monoclinic SrNb2O6
functional: HSE06
computed lowest direct bandgap: 4.53 eV
measured: band gap 4.18 eV (powder, UV-vis diffuse reflectance absorption edge)

Li2AgGaSiS5 (P21)
functional: HSE06
computed lowest direct bandgap: 3.62 eV
density ρ: 3.11 g/cm^3
energy above the lowest-energy combination of other phases: -6 meV/atom